Simulation summary

PBE run on SrAl2Si2 [P-3m1, trigonal] finished: a = 4.210 angstrom, c lattice constant = 7.447 angstrom, volumetric mass density = 2.873 g/cm3, nearest-neighbor distance averaged over all atoms = 2.668 angstrom [lab value: a = 4.19, c = 7.429 Å (trigonal CaAl2Si2-type, powder XRD)]
PBEsol run on BaPbZr2O6 [Amm2, orthorhombic], (100)-plane biaxial strain: -1% finished: ΔE vs. the undeformed cell = 3.177 meV per atom, mean in-plane stress σ∥ (positive = tensile) = -3.283 GPa
HSE06 run on Sc2LuAlO6 [R3], on the lattice of Sc2BiAlO6 finished: theoretical minimum direct band gap = 6.238 eV
r2SCAN run on Mg4SnSiO8 [F-43m, cubic] finished: mean atomic volume = 10 Å³ per atom